Computed values

ThCu2, (10-11) surface slab, thickness ~10 Å, Au replacing the outermost Cu atoms by GGA-PBEsol => calculated band gap 0.0 eV
C [Fd-3m], (110) surface, 18.9 Å film, hydrogen-capped by vdW-DF-cx (remark: doubtful) => calculated band gap 3.0 eV; vs measured: bulk C (diamond, Fd-3m): band gap = 5.5 eV
ordered W0.5Mo0.5Se2 [Pmma, no. 51], 2D sheet, 1 layer thick by HSE06@PBE => calculated band gap 2.0 eV; vs measured: W0.5Mo0.5Se2 (monolayer, P63/mmc): optical gap = 1.65 eV (monolayer, 12 K, photoluminescence)
ordered GeS0.2Te0.8 [Cm, no. 8], (010) facet, thickness t = 6.2 Å by HSE06@PBE => calculated band gap 1.1 eV
TiCrS4 [P2/m, no. 10], 2D sheet, 1 layer thick by r2SCAN meta-GGA => calculated band gap 0.0 eV
FeB-type ZrGe by AM05 => calculated band gap 0.0 eV; vs measured: band gap = 0 eV (metallic, no gap)
CdHgSeTe [P3m1, no. 156], (11-20) facet, thickness t = 8.9 Å by GGA-PBE => calculated band gap 1.1 eV
YSiGeTaO8 [I-4, no. 82] by GGA-PBEsol => calculated band gap 3.5 eV
HfThSi2O8 [I-4m2, no. 119] by HSE06 hybrid DFT => calculated band gap 6.5 eV
ordered Sb2S1.5Te1.5 [Cm, no. 8] by HSE06 hybrid DFT => calculated band gap 0.7 eV
Sb2SeTe2 [R3m, no. 160], 2D sheet, 2 layers thick by PBE+D3(BJ) => calculated band gap 0.4 eV; vs measured: bulk Sb2SeTe2 (alloy, R-3m): band gap = 0.38 eV (4.2 K, infrared transmission)
Mg2CuAg3 [R-3m, no. 166] by DFT-LDA => calculated band gap 0.0 eV
ordered Sn1.5Ge0.5C [P3m1, no. 156], (11-20) facet, thickness t = 3.8 Å by GGA-PBE => calculated band gap 0.6 eV
ZrSSe [P-3m1, no. 164] by r2SCAN meta-GGA => calculated band gap 0.8 eV; vs measured: band gap = 1.46 eV (single crystal, n-type, approximate)
monoclinic AlNbO4 [C2/m], (100) surface, 11.7 Å film by HSE06 hybrid DFT => calculated band gap 4.9 eV
anatase-type ZrO2 by HSE06@PBE => calculated band gap 6.0 eV; vs measured: ZrO2 (phase not stated): band gap = 5.8 eV (indirect)
MgCdCo4O8 [F-43m, no. 216] by PBEsol+U => calculated band gap 2.3 eV
ordered In0.25Al0.75As [Cm, no. 8] by GGA-PBEsol => calculated band gap 1.2 eV
Y2Al3In3N8 [R-3m, no. 166] by GGA-PBEsol => calculated band gap 1.4 eV
zinc blende GaP [F-43m, no. 216], (110) facet, thickness t = 9.6 Å by HSE06@PBE => calculated band gap 1.6 eV; vs measured: bulk GaP (sphalerite, F-43m): band gap = 2.24 eV (298 K)
Mg3SnPb2S3Se3 [Cm, no. 8] by GGA-PBE => calculated band gap 0.7 eV
Li2AgCl3 [Immm] by r2SCAN meta-GGA => calculated band gap 3.2 eV
ScCoTeSe [P3m1], (11-20) surface, 3.7 Å film by DFT-LDA => calculated band gap 0.0 eV
S [P3121, no. 152] by HSE06@PBE => calculated band gap 2.7 eV; vs measured: S (native sulfur, Fddd): band gap = 2.6 eV (approximate)
ordered Cd0.5Zn0.5Te [P3m1, no. 156], (11-20) facet, thickness t = 6.6 Å by GLLB-SC => calculated band gap 3.3 eV
MnPtSb, (110) surface slab, with a thickness of about 11 Å by r²SCAN+rVV10 => calculated band gap 0.0 eV
SnGe2N4 [P21/m, no. 11] by B3LYP => calculated band gap 2.9 eV
B1 RbBr, (110) facet, thickness t = 9.7 Å by GGA-PBEsol => calculated band gap 3.8 eV; vs measured: bulk RbBr (rock salt, Fm-3m): band gap = 7.2 eV (mostly low-temperature values)
low cristobalite (SiO2), (001) facet, thickness t = 5.3 Å by GGA-PBEsol => calculated band gap 3.3 eV; vs measured: bulk SiO2 (amorphous): band gap = 8.9 eV (approximate)
BaCd2P2 [P-3m1, no. 164] by HSE06@PBE => calculated band gap 1.4 eV; vs measured: band gap = 1.46 eV (powder, photoluminescence)
CrOBr [Pmmn, no. 59], 2D sheet, 2 layers thick by DFT-LDA => calculated band gap 0.2 eV
Au5CuSn6 [P-3m1], (10-10) surface, 7.5 Å film by r2SCAN meta-GGA => calculated band gap 0.0 eV